Calculated properties

According to DFT-r2SCAN, ZrSn3S8 in R-3m (+1.5% biaxial strain in the (0001) plane) has a mean electron mass of 0.48 electron masses.

According to DFT-PBE, rock-salt ScN in Fm-3m has a volume of 11.4 Å³ per atom. In experiments on ScN (Fm-3m), the volume is 10.94 Å³/atom (diffraction).

According to MACE-MPA-0 (machine-learned potential), In2GaAs2Sb in Imm2 (-0.75% biaxial strain in the (001) plane) has an energy relative to the unstrained cell of 0.572 meV/atom and a mean in-plane stress, positive in tension of -0.412 GPa.

At the vdW-DF-C09 level, the magnesium zinc oxide MgZnO₂ in P3m1 (+1.5% uniaxial strain along [0001]) shows an energy relative to the unstrained cell of 0.587 meV/atom and a uniaxial stress, positive in tension of 1.213 GPa.

According to r2SCAN+rVV10, intermetallic ScTaMn₄ in P6̄m2 (+2.4% biaxial strain in the (0001) plane, other dimensions held) has a density of states within about 0.4 eV of the Fermi level of 1.250 states/eV per atom.

At the DFT-r2SCAN level, AgBF4 in Cmcm (on the lattice of NaBF4) shows a static permittivity of 5.1.

According to PBE+D3(BJ), AsF5 in I4/m (at 1 GPa) has a lattice constant a of 6.319 Å, a lattice constant c of 3.848 Å, a density of 3.672 g/cm³, a mean distance to the nearest neighbour of 1.759 Å, a shortest distance from F to its first shell of neighbours of 1.726 Å and a longest distance from F to its first shell of neighbours of 1.924 Å.

At the DFT-HSE06 level, iron chromium sulfide in Fd3̄m (-1.2% uniaxial strain along [110]) shows a net moment of 0.29 μB per atom. As measured, FeCr2S4 (Fd-3m) has a net moment of 0.269 μB/atom (at 4.2 K, by magnetometry, on a single crystal).

At the EAM (force field) level, intermetallic W₂Co₂CuAl₃ in Pmmm (+1.5% biaxial strain in the (100) plane) (remark: doubtful: it relaxed to a cell whose proportions differ from the given one's by over 8%) shows a volume of 14.8 Å³ per atom.

At the DFT-PBE level, the cesium lithium sulfide CsLi₃S₂ in P3̄m1 (-1% biaxial strain in the (0001) plane) shows a mean electron mass of 0.44 electron masses.

According to MACE-MPA-0+D3(BJ) (machine-learned potential), zirconium germanate in P4̄m2 has an energy of formation of -2.50 eV per atom.

According to DFT-r2SCAN, CsCl-type CsH in Pm-3m (+1.5% shear strain between [110] and [001]) has a calculated band gap of 3.10 eV. When CsH (Fm-3m) is measured, the band gap is 4.4 eV (at zero pressure).

According to DFT-PBEsol, SnPb₃Se₂Te₂ in Pm has an energy of formation of -0.41 eV per atom.

At the DFT-r2SCAN level, the magnesium tin titanium oxide Mg₂SnTiO₆ in P4mm (remark: doubtful: it includes the strain energy of another functional's geometry) shows an energy of formation of -2.49 eV per atom.

According to PBE+D3, In₂SeS in P2/m (remark: doubtful: it includes the strain energy of another functional's geometry) has an energy relative to the P21/m order of -0.628 meV/atom.

According to DFT-PBEsol, the titanium zirconium tin oxide Ti₂ZrSnO₈ in I4̄ (+2.4% uniaxial strain along [001]) has a volume of 10.8 Å³ per atom.